{"compound": "Hf4CN3", "space_group": "#47", "method": "optB88-vdW", "electronic DOS in a window of about ±0.2 eV centered on the Fermi energy [states/eV per atom]": 0.296}
{"compound": "zircon-type hafnium(IV) silicate", "system": "+2% biaxial strain parallel to (001)", "method": "DFT-r2SCAN", "total (electronic + ionic) dielectric constant": 12.0, "observed": "unstrained HfSiO4 (I41/amd): static permittivity = 9.71 (powder, LCR meter at 1 MHz)"}
{"compound": "In4N2PAs", "space_group": "#82", "method": "DFT-HSE06", "cell volume per atom [Å3/atom]": 20.4}
{"compound": "KClF2", "space_group": "#194", "method": "mBJ", "CBM effective mass [m0]": 2.89}
{"compound": "NiAsSe", "space_group": "Pmn21", "method": "DFT-HSE06", "electronic DOS in a window of about ±0.2 eV centered on the Fermi energy [states/eV per atom]": 0.451}
{"compound": "Cs2LiAlCl6", "space_group": "#225", "method": "DFT-PBEsol", "calculated Eg^dir [eV]": 3.940}
{"compound": "WPd2Ag", "space_group": "#123", "method": "EAM (force field)", "frequency of the lowest Γ-point optical mode (negative values denote imaginary frequencies) [1/cm]": 70.03}
{"compound": "CdHg2S2Se", "space_group": "#5", "method": "DFT (LDA)", "CBM effective mass [m0]": 0.62}